[PET-OMAD-S (machine-learned potential)] Ti2NbMoN2 [Imm2]: mean atomic volume = 12.4 Å3/atom
[DFT-r2SCAN] NaGaGeS4 [I-4, tetragonal]: mean atomic volume = 24.2 Å3/atom
[DFT-r2SCAN] AgAlSiTe4 [I-4, tetragonal]: mean atomic volume = 31.1 Å3/atom
[DFT-r2SCAN] SrZn2As2 [I4/mmm, tetragonal]: mean atomic volume = 21.8 Å3/atom
[r2SCAN+D4] ordered Sr0.5Ca0.5Bi2O4 [Cm, monoclinic], (100) biaxial strain, ε = +1.2%: mean atomic volume = 17.9 Å3/atom
[r2SCAN+D4] RbZn2BO3Br2 [R32, rhombohedral]: mean atomic volume = 23.3 Å3/atom
[DFT-PBEsol] Ca2LaTaO6 [R-3, rhombohedral], (0001) biaxial strain, ε = +1.6%: mean atomic volume = 14.5 Å3/atom
[DFT-r2SCAN] gallium niobate [F-43m, cubic], [110] axis strained uniaxially by +1.5%: mean atomic volume = 25.0 Å3/atom; vs observed: unstrained GaNbO4 (C2): volume = 12.59 Å³/atom (diffraction)
[DFT-PBEsol] AuPbSb [F-43m]: mean atomic volume = 26.6 Å3/atom
[r2SCAN+SOC] Ag2GeTe3 [Cmc2_1, orthorhombic]: mean atomic volume = 31.5 Å3/atom
[DFT-r2SCAN] GePdNi2Si2 [P4mm, tetragonal]: mean atomic volume = 13.4 Å3/atom
[DFT-PBEsol] Ti3Ag [P63/mmc]: mean atomic volume = 16.5 Å3/atom; vs observed: Ti3Ag (P4/mmm): volume = 17.31 Å³/atom (diffraction)
[rev-vdW-DF2] La2SnN [R-3m, rhombohedral]: mean atomic volume = 25.7 Å3/atom
[DFT-r2SCAN] PbLaO2Br [I4mm, tetragonal]: mean atomic volume = 22.3 Å3/atom
[DFT-PBEsol] MgLa2Al [Fm-3m, cubic]: mean atomic volume = 27.8 Å3/atom
[DFT (LDA)] tin monosulfide [P3m1, trigonal], (0001) biaxial strain, ε = -0.75% (remark: doubtful: it relaxed to a cell whose proportions differ from the given one's by over 8%): mean atomic volume = 24.0 Å3/atom; vs observed: unstrained SnS (Pnma): volume = 24.19 Å³/atom (diffraction)